Calculated properties

Compound, Symmetry, Case, Functional, Remark, Result, experiment
cubic AlTi₃N, "Pm3̄m, cubic", +3% biaxial strain in the (111) plane, SCAN+rVV10, -, average in-plane stress (tensile positive) 6.863 GPa, -
27H-SiC, -, -0.5% biaxial strain in the (0001) plane, Tersoff (force field), -, mean atomic volume 9.7 Å3/atom, unstrained SiC (R3m): volume = 10.33 Å³/atom (diffraction)
monoclinic Ru₂FeCrTa₂, "C2/m, monoclinic", +4.5% uniaxial strain along [100], PBEsol+DMFT, -, long-time d-shell moment in the paramagnet (maximum over sites) 1.044 Bohr magnetons; largest instantaneous d-shell moment m_inst 2.125 Bohr magnetons; quasiparticle mass enhancement 1.599, -
Sc6P2SbAs3, Cm, -, DFT (r2SCAN), -, heat of formation -1.55 eV atom⁻¹, -
hexagonal Zn₅Cd, "P6̄2m, hexagonal", -, DFT (r2SCAN), -, mean atomic volume 15.6 Å3/atom, -
orthorhombic CoBa₃, "Cmmm, orthorhombic", -, MACE-MPA-0 (machine-learned potential), -, heat of formation 0.33 eV atom⁻¹, -
trigonal Sn₂Cd₄STe₅, "P3m1, trigonal", -, DFT (LDA), -, heat of formation -0.30 eV atom⁻¹, -
orthorhombic TaScO₄, "Cmmm, orthorhombic", -, B3LYP, -, calculated smallest valence-to-conduction band gap at the same k-point 4.133 eV, -
tetragonal SnMg₂SiAs₄, "I4̄, tetragonal", +2% biaxial strain in the (100) plane, DFT (r2SCAN), -, orientationally averaged effective hole mass (harmonic average) 0.252 m_e; median ħω of optical transitions 4.077 eV; E_strained − E_unstrained 5.004 meV per atom; average in-plane stress (tensile positive) 1.557 GPa, -
monoclinic B₂SbAs, "Cm, monoclinic", +3% uniaxial strain along [100], GLLB-SC, -, average electron effective mass 0.29 m_e, -
orthorhombic AuCaBa₂, "Pmmn, orthorhombic", -1.6% biaxial strain in the (100) plane, DFT (PBEsol), -, mean atomic volume 40.9 Å3/atom, -
trigonal MnMg₆As₂, "P3, trigonal", -, MACE-MPA-0 (machine-learned potential), -, mean atomic volume 20.5 Å3/atom, -
cubic AlPdCr₄S₈, "F4̄3m, cubic", spins parallel, DFT (PBEsol), -, largest local magnetic moment (spin contribution) 2.736 Bohr magnetons; density of states within about 0.4 eV of the Fermi energy 0.450 states/eV per atom; spin polarization around the Fermi energy 65.70 %, -
AgMn2SbTe4, I-42m, on the lattice of AgCu2SbTe4, PBEsol+DMFT, -, long-time d-shell moment in the paramagnet (maximum over sites) 4.687 Bohr magnetons; largest instantaneous d-shell moment m_inst 4.722 Bohr magnetons, -
CrAu2, I4/mmm, -, WC, -, calculated energy gap 0.00 eV, -
cubic Ni₄MnY, "F4̄3m, cubic", -, PET-OMat-S (machine-learned potential), -, mean atomic volume 13.8 Å3/atom, -
orthorhombic BiLa₄Mg₄As₃O₂, "Amm2, orthorhombic", -, DFT (r2SCAN), -, density of states within about 0.4 eV of the Fermi energy 0.444 states/eV per atom; G_VRH 50.09 GPa; Young's modulus E in the Hill approximation 124.0 GPa; ν (Hill average) 0.237; longitudinal acoustic velocity (polycrystalline average) 4.854 km/s; transverse wave speed cT in a polycrystalline solid 2.848 km/s, -
tetragonal Cu₂CsP, "I4₁/amd, tetragonal", at 2 GPa, hybrid DFT (HSE06), -, cell parameter a 7.626 Å; lattice parameter c 8.087 Å; D_calc 4.109 g/cm³; mean nearest-neighbor separation 2.514 Å; d_min(Cu–first shell) 2.158 Å; largest Cu–ligand distance in the first coordination shell 2.158 Å, -
rhombohedral HfSeCl₂, "R3m, rhombohedral", -, DFT (PBEsol), -, static relative permittivity 27.4, -
inverse perovskite InTi₃N, -, +2.4% biaxial strain in the (111) plane, mBEEF, -, calculated energy gap 0.00 eV, -
monoclinic Al₃Ag₅, "C2/m, monoclinic", -, hybrid DFT (HSE06), -, density of states within about 0.2 eV of the Fermi energy 0.210 states/eV per atom, -
tetragonal PtFe₃Hf₄, "P4/mmm, tetragonal", -, MACE-MPA-0 (machine-learned potential), without LO-TO splitting, highest phonon wavenumber at q = 0 (without LO–TO splitting) 212 cm-1, -
Mn3N2, I4/mmm, "+3% uniaxial strain along [001], other dimensions held", DFT (r2SCAN), not the ground state, net spin moment 1.84 μB/atom, -
tetragonal In₅RuHf, "P4/mmm, tetragonal", -, r2SCAN+rVV10, -, density of states within about 0.2 eV of the Fermi energy 0.389 states/eV per atom, -
rhombohedral AuRhBa₂, "R3m, rhombohedral", -, DFT (PBEsol), doubtful, avg. Fermi velocity vF 2.011 10⁵ m/s, -
tetragonal ZnHg₂Mg₂Te₅, "I4̄m2, tetragonal", -1% biaxial strain in the (001) plane, hybrid DFT (HSE06), -, calculated energy gap 1.29 eV, -
HfNbS3Te, P3m1, -1.5% uniaxial strain along [1-100], r2SCAN+rVV10, -, density of states within about 0.2 eV of the Fermi energy 0.511 states/eV per atom; E_strained − E_unstrained 2.124 meV per atom; uniaxial stress (tension positive) -1.821 GPa, -
monoclinic Al₅NAs₂Sb₂, "Cm, monoclinic", -, DFT (PBEsol), -, reflectance R at λ = 589 nm 33.26 %; real part of the complex refractive index at 589 nm 3.676; absorption index k at 589 nm 0.410; real part of the complex refractive index at 193 nm 1.129; absorption index k at 193 nm 2.410, -
Mn3FeAl4, P4/mmm, -4.5% uniaxial strain along [001], MGGAC, -, density of states within about 0.2 eV of the Fermi energy 0.548 states/eV per atom; spin polarization around the Fermi energy -37.52 %; largest local magnetic moment (spin contribution) 3.193 Bohr magnetons, -
orthorhombic V₂ZrC₂, "Immm, orthorhombic", -, r2SCAN-L, -, heat of formation -0.73 eV atom⁻¹, -
monoclinic Bi₂Cu₄CoAu₅, "Cm, monoclinic", -, DFT (PBEsol), not the ground state, average first-shell bond length around the Au site 2.824 Å, -
rhombohedral Ta₂Mg₂SrO₈, "R3m, rhombohedral", on the lattice of SrMg2V2O8, hybrid DFT (HSE06), -, calculated smallest valence-to-conduction band gap at the same k-point 5.120 eV, -